We ran PBE on Au3Cu2Ag3 (space group P-4m2) (+3% biaxial strain in the (001) plane) and found that its volume is 17 Å³/atom. We ran LDA on a sheet of WReS4 and found that its density of states within about 0.2 eV of the Fermi level is 0.576 states/eV per atom. Experiment gives unstrained Fe0.5Ni0.5 (alloy, Fm-3m) a saturation moment per atom of 1.56 μB (single crystal, 300 K, disordered, volume magnetization). We ran PBEsol on L10 NiFe (space group P4/mmm) (+3% uniaxial strain along [001], other dimensions held) and found that its magnetic moment is 1.6 μB/atom. Experiment gives CsPbI3 (Pnma) a = 10.45, b = 4.796, c = 17.76 Å (single crystal, 295 K, single-crystal X-ray diffraction, on the paper's own axes). We ran PBEsol on delta-CsPbI$_{3}$ (space group Pnma) and found that its density is 5.462 g/cm³, its mean distance to the nearest neighbour is 3.294 Å, its lattice constant a is 10.43 Å, its lattice constant b is 4.763 Å, its lattice constant c is 17.65 Å and its shortest distance from Pb to another atom is 3.080 Å. We ran LDA on Heusler Co2MnGa (space group Fm-3m) and found that its density of states within about 0.2 eV of the Fermi level is 0.514 states/eV per atom, its mean Fermi velocity is 1.882 10⁵ m/s, its spin polarisation near the Fermi level is 83.36 %, its shear modulus (Hill average) is 98.84 GPa, its Young's modulus (Hill average) is 261.1 GPa and its elastic constant C11 is 302.1 GPa. We ran PBE on MgMnOSe (space group Pm) (-1% biaxial strain in the (010) plane) and found that its longest distance from Mg to its first shell of neighbours is 2.200 Å and its strain normal to the (010) plane is 0.592 %. We ran PBEsol on fluorite-type CoSi$_{2}$ (space group Fm$\bar{3}$m) and found that its density of states within about 0.2 eV of the Fermi level is 0.337 states/eV per atom and its mean Fermi velocity is 7.629 10⁵ m/s. We ran WC on Ti$_{2}$WSi$_{2}$Ge$_{4}$ (space group C2) and found that its calculated band gap is 0.0 eV. When AuAg$_{9}$In$_{2}$ (space group P4/mmm) (under biaxial strain of +1.2% in the (100) plane) is calculated with PBEsol, the mean in-plane stress, positive in tension is 1.412 GPa. As measured, AlAs (zincblende, F-43m) has a bulk modulus of 77 GPa. We ran GFN1-xTB (tight binding) on WZ AlAs and found that its bulk modulus is 67 GPa. We ran PBE+D3(BJ) on TiReSe$_{4}$ (space group P$\bar{6}$m2) and found that its volume is 20 Å³/atom. When ordered CdTe$_{0.5}$Se$_{0.5}$ (space group Cm) (+1.5% strain applied along the [010] axis) is calculated with PET-MAD-S 1.6 (machine-learned potential), the energy relative to the unstrained cell is 0.797 meV/atom and the uniaxial stress, positive in tension is 0.544 GPa. Measurements on TiO2 (P42/mnm) find a volume of 10.39 Å³/atom (diffraction). When TiO$_{2}$-II is calculated with optB88-vdW, the volume is 10 Å³/atom. We ran PBEsol on In$_{2}$AlGaAs$_{4}$ (space group Pm) (+1% strain applied along the [100] axis) and found that its volume is 25 Å³/atom. We ran PBEsol on Hf2ZrV2Se10 (space group R3m) and found that its magnetic moment is 0.3 μB/atom. We ran vdW-DF2 on rock-salt SnP (space group Fm-3m) (-4.5% uniaxial strain along [001], other dimensions held) and found that its lowest optical phonon at the zone centre (negative if imaginary) is -98.36 cm⁻¹. We ran CHGNet 0.3.0 (machine-learned potential) on Cs4Ge3S3 (space group Fmm2) (at 1 GPa) and found that its volume is 34 Å³/atom. When MnFeSeTe (space group Pmm2) is calculated with LDA, the volume is 19 Å³/atom. When Pb$_{3}$Sn$_{3}$WO$_{12}$ (space group R3) is calculated with PBEsol, the volume is 14 Å³/atom. We ran SevenNet-0 (machine-learned potential) on TiNbCu2 (space group P4mm) and found that its volume is 15 Å³/atom. We ran r2SCAN on gamma-HMnO$_{2}$ (+2.25% shear, axes [100] and [010]) and found that its magnetic moment is 0.0 μB/atom. Experimentally, MgO (magnesia, Fm-3m) has a density of 3.58 g/cm³. We ran PBEsol on B4 MgO and found that its density is 2.820 g/cm³, its mean distance to the nearest neighbour is 1.976 Å, its lattice constant a is 3.303 Å, its lattice constant c is 5.025 Å and its shortest distance from Mg to another atom is 1.976 Å. Experiment gives Co (cubic close-packed (fcc), nanocrystalline, Fm-3m) an ordered moment of 1.8 μB (film, 21.6 nm, for Co, 300 K, SQUID magnetometry). We ran WC on fcc Co and found that its density of states within about 0.2 eV of the Fermi level is 1.121 states/eV per atom, its mean Fermi velocity is 3.788 10⁵ m/s, its spin polarisation near the Fermi level is -69.36 % and its largest spin moment on one atom is 1.608 μB. In the lab, unstrained LiH (Fm-3m) shows a volume of 8.16 Å³/atom (diffraction). When LiH (space group Fm-3m) (-0.8% uniaxial strain along [111]) is calculated with PBEsol+D3(BJ), the volume is 7 Å³/atom.